NaHSe (sodium hydrogen selenide) (space group R3m) by DFT (r2SCAN) → volume per atom 19.4 Å3/atom
Y4Pt3Si (space group Pmn21) by DFT (r2SCAN) → volume per atom 22.3 Å3/atom
Cd(OH)Br (cadmium hydroxybromide) (space group P63mc) by DFT (r2SCAN) → volume per atom 16.4 Å3/atom
V3IrB4 (space group P-6m2) by DFT (r2SCAN) → volume per atom 9.3 Å3/atom
Mg2SbN3 (space group C2/m) by DFT (r2SCAN) → volume per atom 10.7 Å3/atom
Ga3Sb2H3 (space group P21) by r2SCAN+D4 → volume per atom 19.1 Å3/atom
KSb2 (space group Fd-3m) by DFT-PBE → volume per atom 32.5 Å3/atom
RbTlCr2O8 (space group C2/m) by r2SCAN+rVV10 → volume per atom 16.4 Å3/atom
RbYMo2O8 (space group Pbcn) by DFT (r2SCAN) → volume per atom 16.3 Å3/atom
Ca3NiN (space group Pm-3m) by DFT (r2SCAN) → volume per atom 21.8 Å3/atom
Na3Th(PO4)(P2O7) (space group P-1) by DFT (r2SCAN) → volume per atom 12.6 Å3/atom
CsHgSb (space group P63/mmc) by optB86b-vdW → volume per atom 39.9 Å3/atom
hexagonal titanium diboride by DFT (r2SCAN) → volume per atom 8.5 Å3/atom; vs expt.: volume 8.59 Å³/atom (diffraction)
RaSrHf2O6 (space group Cmmm) by DFT (r2SCAN) → volume per atom 14.4 Å3/atom
ordered In0.5Al0.5F2 (space group C2/c) by r2SCAN+rVV10 → volume per atom 13.1 Å3/atom
PtO(SO4) (space group P-1) by r2SCAN+D4 → volume per atom 12.2 Å3/atom
PdTlPb2I (space group P4/mmm) by r2SCAN+rVV10 → volume per atom 31.4 Å3/atom
Na2Ba2P (space group P-3m1) by optB86b-vdW → volume per atom 45.7 Å3/atom
YRhH3 (space group Pm-3m) by DFT-PBEsol → volume per atom 9.5 Å3/atom
ZrTi2O3 (space group P-62m) by r2SCAN+rVV10 → volume per atom 10.9 Å3/atom
HfSiSe (hafnium silicon selenide) (space group P4/nmm) by r2SCAN+D4 → volume per atom 18.2 Å3/atom; vs expt.: volume 18.27 Å³/atom (diffraction)
Rb2BrF3 (space group C2/m) by r2SCAN+rVV10 → volume per atom 22.7 Å3/atom
ScTiSi (space group P4/nmm) by DFT-PBEsol → volume per atom 17.6 Å3/atom
Li8SnO6 (octalithium stannate) (space group R-3) by hybrid DFT (HSE06) → volume per atom 8.6 Å3/atom; vs expt.: volume 8.77 Å³/atom (diffraction)
Zn17V6O32 (space group P-1) by DFT (r2SCAN) → volume per atom 10.8 Å3/atom
tetragonal zirconium oxysulfide (space group P4/nmm) by DFT (r2SCAN) → volume per atom 13.8 Å3/atom; vs expt.: ZrOS (P213): volume 15.40 Å³/atom (diffraction)
Heusler ScCu2In (space group Fm-3m) by DFT (r2SCAN) → volume per atom 16.1 Å3/atom; vs expt.: volume 16.09 Å³/atom (diffraction)
La2MgSi2 (space group P4/mbm) by r2SCAN+rVV10 → volume per atom 25.3 Å3/atom
PaH2 (space group Fm-3m), spin-restricted by DFT (r2SCAN) → volume per atom 12.2 Å3/atom
CaTm2S4 (space group Pnma) by DFT (r2SCAN) → volume per atom 22.9 Å3/atom
Hg3Sn (space group Pm-3m) by DFT-PBEsol → volume per atom 23.7 Å3/atom
Ba4Pd3P5 (space group R3) by DFT (r2SCAN) → volume per atom 23.7 Å3/atom